First-principles data

Task: estimate the DFT (PBE) result for rock-salt YS.
Answer: stiffness matrix element C44 23.58 GPa, νH 0.296, polycrystalline P-wave velocity 5.695 km/s, transverse elastic wave velocity in the polycrystal 3.063 km/s and Debye temperature from elastic wave velocities 368.5 K
In experiments on YS (Fm-3m), the C44 is 30 GPa, the Poisson's ratio is 0.284 (single crystal, isotropic average of ultrasonic single-crystal elastic constants), the longitudinal speed of sound is 5.794 km/s (NaCl type, polycrystal), the transverse speed of sound is 3181 m/s (NaCl type, polycrystal) and the Debye temperature is 358 K (single crystal, calorimetric, low-temperature specific heat).

Q: What does r2SCAN meta-GGA give for ordered AlP0.5As0.5 (space group No. 156) (under biaxial strain of +2.4% in the (11-20) plane)?
A: The electron band mass is 0.33 m0.

Task: estimate the DFT (PBEsol) result for rock-salt ScP (space group Fm-3m).
Answer: mean atomic volume 18.1 Å3/atom
In experiments on it, the volume is 18.74 Å³/atom (diffraction).

Task: estimate the WC result for SrSi2 (space group P-3m1) (remark: without LO-TO splitting).
Answer: highest optical phonon frequency at Γ 413 cm⁻¹